- chalcopyrite cadmium silicon phosphide: r2SCAN+rVV10 crystallographic density Dx 3.99 g cm⁻³, formation energy with respect to competing phases -121 meV/atom, cohesive energy per atom 3.59 eV per atom; vs experiment: density 3.997 g/cm³ (chalcopyrite, X-ray)
- Li5CuS3 (P4/nmm): r2SCAN meta-GGA magnetic moment per atom 0.0 μB per atom
- BiAu₃S₃ (P6₃): r2SCAN+D4 magnetic moment per atom 0.0 μB per atom
- Li2SnS3 (C2/m): HSE06 hybrid DFT calculated smallest valence-to-conduction band separation at the same k-point 2.53 eV; vs experiment: Li2SnS3 (monoclinic, C2/c): band gap 2.38 eV
- LuSc2O3Cl3 (Pmmn): r2SCAN+rVV10 magnetic moment per atom 0.0 μB per atom
- chromium(II,III) fluoride (C2/c): DFT (PBE) maximum local moment m_max 2.96 μ_B, spontaneous magnetization 0.00 T, energy of the lowest non-ferromagnetic order relative to the ferromagnetic state -16 meV per magnetic atom; vs experiment: ordered moment 3.59 μB (for Cr, 2 K, neutron powder diffraction)
- Li3In2AlSn3 (P3m1): r2SCAN meta-GGA formation energy from the elements -0.3 eV per atom
- tantalum dioxide (P2₁/c): r2SCAN meta-GGA magnetic moment per atom 0.0 μB per atom
- PaOF₃ (Cmmm): r2SCAN+rVV10 magnetic moment per atom 0.0 μB per atom
- spherocobaltite (cobalt carbonate): r2SCAN meta-GGA maximum local moment m_max 2.59 μ_B, spontaneous magnetization 0.00 T, energy of the lowest non-ferromagnetic order relative to the ferromagnetic state -10 meV per magnetic atom; vs experiment: saturation magnetisation 0.0603 T (in the basal plane, spontaneous weak ferromagnetic moment of canted antiferromagnet, not sublattice saturation)
- SiPN₃ (Cc): DD-RSH-CAM calculated difference between the lowest direct and fundamental band gaps (E_dir − Eg) in DD-RSH-CAM 0.09 eV
- SrCa₂MoO₆ (P1̄): r2SCANh volume 14 Å^3/atom
- Rb2MnCrO4 (I-4): DFT (PBE) crystallographic density Dx 4.06 g cm⁻³, formation energy with respect to competing phases 95 meV/atom, cohesive energy per atom 4.45 eV per atom
- LiRhPdAs (P4/nmm): r2SCAN meta-GGA formation energy from the elements -0.5 eV per atom
- Li5TiP3 (Imm2): G₀W₀@r2SCAN calculated Eg,dir − Eg (G0W0, no excitonic effects) 0.40 eV
- CrOF (Pmn21): r2SCAN+U max. AM spin splitting 0.14 eV, average altermagnetic spin splitting 0.032 eV, stabilization energy of the best altermagnetic state over the best non-altermagnetic state 0.9 meV per magnetic atom